| formula | symmetry | case | functional | remark | result | measured |
|---|---|---|---|---|---|---|
| GaLaBaO₄ | I4mm, tetragonal | -3% [001] uniaxial strain | MACE-MPA-0+D3(BJ) (machine-learned potential) | - | E_strained − E_unstrained 6.666 meV atom⁻¹; uniaxial stress (tension positive) -5.142 GPa | - |
| MnCoGa2 | Fm-3m | - | rSCAN | - | net magnetic moment μ 1.04 μ_B/atom | saturation moment per atom = 0.335 μB (5 K, magnetometry) |
| Zn₂SeTe | P3m1, trigonal | - | PW91 | - | computed electronic band gap 0.54 eV | ZnSe0.5Te0.5 (alloy, F-43m): band gap = 2.12 eV |
| MoHf₃Si₄ | Pm, monoclinic | - | MACE-MPA-0 (machine-learned potential) | without LO-TO splitting | maximum zone-center phonon frequency (no LO-TO splitting) 367 cm^-1 | - |
| WSTe | P-6m2, hexagonal | - | DFT (LDA) | doubtful: the gap is so narrow that the bands may be crossed or inverted | computed direct band gap 0.171 eV | - |
| Hf₃Si₃N₈ | R3, rhombohedral | - | GLLB-SC | - | computed electronic band gap 4.86 eV | - |
| MoNb₂ZrN₄ | Cm, monoclinic | - | DFT-r2SCAN | - | ΔEf -1.11 eV atom⁻¹ | - |
| AlGa₂In₃P₆ | P3m1, trigonal | (0001) biaxial strain, ε∥ = +2.4%, ε⊥ = 0 | GFN1-xTB (tight binding) | - | E_strained − E_unstrained 13.16 meV atom⁻¹; ⟨σ∥⟩ (tension positive) 3.466 GPa | - |
| Zn₂Mg₂TeSe₃ | Fmm2, orthorhombic | - | DFT-PBE | - | static εr 9.4 | - |
| Sn₃Si₅ | P-43m, cubic | -1.2% [111] uniaxial strain | B3LYP | - | computed electronic band gap 1.58 eV | - |
| Nb₂SSe₃ | P-6m2, hexagonal | - | PBE+D3(BJ) | - | crystal density 6.114 g/cm^3; average nearest-neighbor distance ⟨dNN⟩ 2.551 Å; unit-cell edge length a 3.395 Å; cell parameter along the c axis 24.74 Å; average Nb-site bond length (6 nearest neighbors) 2.563 Å | - |
| Ga₃Li | Pm-3m, cubic | - | MACE-MPA-0 (machine-learned potential) | - | atomic volume 17.0 Å³/atom | - |
| Al₂InSc₂N₅ | I4/mmm, tetragonal | under uniaxial strain of +2% in the [001] direction, other dimensions fixed | DFT-PBEsol | - | computed electronic band gap 0.73 eV | - |
| CdGeO₂ | P4mm, tetragonal | at a pressure of 1 GPa | HSE06@PBE | - | computed electronic band gap 1.16 eV | - |
| rhombohedral Sb | R-3m | +1.5% uniaxial strain along [11-20] | DFT (LDA) | - | computed electronic band gap 0.00 eV | unstrained Sb (amorphous): band gap = 0.1 eV |
| W₂GeSi₃ | Amm2, orthorhombic | - | PW91 | - | ΔEf -0.17 eV atom⁻¹ | - |